When LaIrNi (Imma) is calculated with HSE06 hybrid DFT (remark: without LO-TO splitting), the top zone-centre optical mode is 227 cm^-1.
We ran r2SCAN meta-GGA on Be2ZnHgS4 (P-42m) (+0.5% biaxial strain in the (001) plane) and found that its strain along the (001) plane normal is -0.523 %.
When Ag5La (P6/mmm) is calculated with HSE06 hybrid DFT, the bulk modulus is 73 GPa.
When BaSr2CaO4 (Cmmm) is calculated with PBEsol+D3(BJ), the average volume per atom is 16 Å³/atom.
We ran MACE-MPA-0 (machine-learned potential) on antiperovskite PtMn3N (Pm-3m) (remark: not the ground state) and found that its average volume per atom is 12 Å³/atom. Measurements on it find a volume of 12.53 Å³/atom (diffraction).
We ran HSE06 hybrid DFT on Si7C (Pmm2) (-1.2% uniaxial strain along [010]) and found that its computed E_gap is 0.2 eV.
We ran SCAN on ZrVMo (Imma) and found that its D(E) averaged from about 0.2 eV below to about 0.2 eV above E_F is 1.062 states/eV per atom.
When Pb3Ge2S3Se2 (R3m) is calculated with PET-MAD-S 1.6 (machine-learned potential), the average volume per atom is 25 Å³/atom.